First-principles data

Formula, Symmetry, Case, lab value, Method, Remark, Result
Pt5Au3Ag2, P1, -, -, r²SCAN, doubtful: it includes the strain energy of another functional's geometry, formation energy 0.0 eV per atom
GeSiO4, P21/c, "(010) surface, 8.7 Å film", -, rigid-ion Morse (force field), -, surface energy 1.9 J/m2
Si2N2O, -, "thin film exposing the (110) face, ca. 14 Å thick, outermost nitrogen exchanged for antimony", -, HSE06@PBE, -, ionization potential 5.3 eV
Sn4S5Se3, Pm, "neutral antisite selenium on the tin sublattice (site 3 of 4), pure-element reservoirs, 24-atom supercell", -, PBE+D3(BJ), -, defect formation energy 1.8 eV
YScAl2N4, R-3m, -, -, PBEsol, -, calculated maximum bandgap in the neighbourhood of the Fermi energy 0.460 eV; calculated highest occupied to lowest unoccupied eigenvalue gap 0.460 eV
TaHf5CN5, P3m1, -, -, r²SCAN, doubtful, electronic DOS in a window of about ±0.4 eV centered on the Fermi energy 0.301 states/eV per atom
FeCoN(100) surface, Pmn21, 5.6 Å thin film, -, PBE, -, mean distance to the closest neighbouring atom 1.841 angstrom; vertical distance between the film's topmost and bottommost nuclei 4.219 angstrom; min. internuclear distance 1.781 angstrom
Hf2SSe2Te, Pm, "ultrathin sheet, 2-layer-thick film", -, PBE+D3(BJ), -, work function 4.9 eV
ZrReSi, P31m, "neutral Re vacancy, 27-atom cell", -, r²SCAN, -, average nearest-neighbor outward relaxation at the defect site -0.016 angstrom; maximum atomic displacement in the host lattice 0.120 angstrom
Zn2SnSiO6, R3, -, -, LDA, -, hole effective mass (harmonic mean over directions) 2.240 m_0
monoclinic NbTe2, C2/m, -, -, PBE+D3(BJ), -, electronic DOS in a window of about ±0.4 eV centered on the Fermi energy 0.411 states/eV per atom
Au2Cu, P-3m1, -, -, PBE, -, electronic DOS in a window of about ±0.4 eV centered on the Fermi energy 0.299 states/eV per atom
cubic CsPbCl3, Pm-3m, -, volume = 35.22 Å³/atom (diffraction), PBE, -, V/N 38 Å^3/atom
InGaTe5, I-4, -, -, PBEsol, -, hole effective mass (harmonic mean over directions) 0.289 m_0; Hill shear modulus 17.05 GPa; isotropic Young's modulus in the Voigt–Reuss–Hill (VRH) scheme 40.26 GPa; highest phonon frequency at q = 0 for the cell used in the calculation 207.8 cm^-1; ΔH_mix relative to Ga2Te5 (I4/m) and In2Te5 (I4/m) 4.807 meV/atom; Poisson's ratio from the Hill-averaged bulk and shear moduli 0.180
NaHg2(10-10) surface, P6/mmm, 4.5 Å thin film, -, LDA, -, work function 3.8 eV
Li2Zn2GaSb, Pm, "neutral antisite antimony on the zinc sublattice (site 5 of 6), pure-element reservoirs, 36-atom supercell", -, MACE-MPA-0 (machine-learned potential), -, defect formation energy 0.7 eV